Simulation summary

[GGA-PBE] PdPtGeSi (#11), biaxially strained by -1% in the (001) plane: lattice parameter a = 5.686 Å, unit cell dimension b = 3.577 Å, lattice constant c = 6.246 Å, ρ = 10.52 g/cm^3, average nearest-neighbour interatomic distance = 2.463 Å, d_min(Ge–first shell) = 2.546 Å
[GGA-PBEsol] W3Ti3C5 (#8), biaxially strained by +0.8% in the (001) plane: lattice parameter a = 5.298 Å, unit cell dimension b = 9.162 Å, lattice constant c = 5.262 Å, ρ = 10.43 g/cm^3, average nearest-neighbour interatomic distance = 2.065 Å, d_min(C–first shell) = 2.022 Å
[GGA-PBE] α-PbO2-type TiO2, biaxially strained by -3% in the (010) plane: lattice parameter a = 4.445 Å, unit cell dimension b = 5.760 Å, lattice constant c = 4.783 Å, ρ = 4.332 g/cm^3, average nearest-neighbour interatomic distance = 1.861 Å, d_min(O–first shell) = 1.861 Å; vs experiment: TiO2 (Pbcn): a = 4.531, b = 5.501, c = 4.906 Å (powder, on the paper's own axes); unstrained TiO2 (columbite TiO2-II, Pbcn): density = 4.33 g/cm³
[GGA-PBEsol] SnCs2BrI5 (#107): lattice parameter a = 8.123 Å, lattice constant c = 11.44 Å, ρ = 4.837 g/cm^3, average nearest-neighbour interatomic distance = 3.078 Å